Computed values

Calculations on ordered AlP<sub>0.25</sub>As<sub>0.75</sub> (Cm) (on the lattice of Ga4PAs3) with PBE+D3(BJ) yield a computed band gap of 1.41 eV.
With GGA-PBEsol, we obtain for ordered Sn<sub>0.25</sub>Ge<sub>0.375</sub>Si<sub>0.375</sub> (Cm) (+2% uniaxial strain along [100], other dimensions held) (remark: doubtful: the gap is so narrow that the bands may be crossed or inverted) a computed band gap of 0.02 eV.
With HSE, we obtain for a 2D slab of Se<sub>2</sub>Zr a computed band gap of 1.20 eV.
With HSE06@PBE, we obtain for Ag<sub>2</sub>GePbSe<sub>4</sub> (I-4) a computed band gap of 1.10 eV.
With HSEsol, we obtain for ordered In<sub>0.5</sub>Sc<sub>0.5</sub>N (P3m1) a computed band gap of 2.45 eV.
With GGA-PBE, we obtain for AlAs<sub>4</sub>GaIn<sub>2</sub> (Pmm2) a computed band gap of 0.45 eV.
With HSEsol, we obtain for tetragonal BaO<sub>3</sub>Ti (P4mm) (+2.4% uniaxial strain along [110], other dimensions held) a computed band gap of 3.14 eV. Experiment gives unstrained BaO3Ti (tetragonal, P4mm) a band gap of 3.3 eV.
With AM05, we obtain for L12 Pt<sub>3</sub>Y a computed band gap of 0.00 eV.
Calculations on CoLaO<sub>2</sub>Te (Pmm2) with GGA-PBE yield a computed band gap of 0.00 eV.
With PBE0@PBE, we obtain for BRbSe<sub>3</sub> (P2<sub>1</sub>/c) (+0.8% biaxial strain in the (100) plane) a computed band gap of 3.26 eV.
With PBE+U, we obtain for ordered Hf<sub>0.5</sub>Ti<sub>0.5</sub>S<sub>2</sub> (P2<sub>1</sub>/m) a computed band gap of 0.57 eV.
Calculations on InNi<sub>2</sub>Sb (Pmn2<sub>1</sub>) (+2% uniaxial strain along [100]) with GGA-PBE yield a computed band gap of 0.00 eV.
Calculations on α-quartz GeO<sub>2</sub> (P3<sub>2</sub>21) with HSE03 yield a computed band gap of 4.81 eV. Experiment gives it a band gap of 6.6 eV (hexagonal, quartz type).
Calculations on L12 LaPb3 (Pm-3m) (-2% biaxial strain in the (001) plane) with DFT-LDA yield a computed band gap of 0.00 eV. In the lab, unstrained LaPb3 (Cu3Au type, Pm-3m) shows a band gap of 0 eV (a metal, no gap).
Calculations on BiCl<sub>6</sub>Li (R-3) (+2% uniaxial strain along [0001], other dimensions held) with HSE06+D3(BJ) yield a computed band gap of 1.83 eV.
Calculations on wurtzite AlN (-2.4% biaxial strain in the (0001) plane, other dimensions held) with PW91 yield a computed band gap of 4.94 eV. In experiments on unstrained AlN (wurtzite, P63mc), the band gap is 6.0 eV (300 K).
With GGA-PBEsol, we obtain for Cd<sub>2</sub>HgMgO<sub>6</sub>Zn<sub>2</sub> (Cm) (remark: doubtful: the gap is so narrow that the bands may be crossed or inverted) a computed band gap of 0.02 eV.
With HSE, we obtain for As<sub>3</sub>GaIn<sub>2</sub> (P3m1) (+3% biaxial strain in the (0001) plane) (remark: doubtful: the step to a band edge, which was taken from another method's bands, may not hold here) a computed band gap of 0.36 eV.
Calculations on HfO<sub>4</sub>Sn (I4<sub>1</sub>/a) with DFT-LDA yield a computed band gap of 3.06 eV.
Calculations on ordered Ta<sub>0.5</sub>Nb<sub>0.5</sub>P (Imm2) (+2.25% uniaxial strain along [010]) with HSEsol yield a computed band gap of 0.00 eV.
With PW91, we obtain for KRu<sub>2</sub>S<sub>6</sub> (Fd-3m) a computed band gap of 0.00 eV.
With rSCAN, we obtain for Au3PdCu4Sn4 (Amm2) a computed band gap of 0.00 eV.
With r²SCAN+rVV10, we obtain for BrIPb (P3m1) a computed band gap of 2.76 eV.
With GW (G₀W₀@PBE), we obtain for GaAlAs2 (P3m1) a computed band gap of 1.77 eV.
Calculations on Mg2HfZrO6 (P4/mmm) with HSE06@PBE yield a computed band gap of 2.18 eV.
With WC, we obtain for Cu<sub>6</sub>MoZr (Pmm2) a computed band gap of 0.00 eV.
With DFT-LDA, we obtain for BiBrMg<sub>2</sub> (R3m) a computed band gap of 0.00 eV.
With GGA-PBE, we obtain for half-Heusler YNiBi (F-43m) (-3% biaxial strain in the (001) plane) (remark: doubtful: the gap is so narrow that the bands may be crossed or inverted) a computed band gap of 0.13 eV.
Calculations on NiSi (P6<sub>3</sub>/mmc) (started as NiAs type) with GGA-PBEsol yield a computed band gap of 0.00 eV. Experimentally, NiSi (Pnma) has a band gap of 0 eV (a metal, no gap).
With HSE06@PBE, we obtain for Li<sub>2</sub>NbO<sub>6</sub>Ta (R3) a computed band gap of 5.44 eV.
Calculations on Co<sub>2</sub>NiPtSi<sub>8</sub> (R3m) with GGA-PBE yield a computed band gap of 0.00 eV.
With PBE+D3, we obtain for eta2-AlCu (C2/m) (started as P-1) a computed band gap of 0.00 eV. As measured, it has a band gap of 0 eV (metallic, no gap).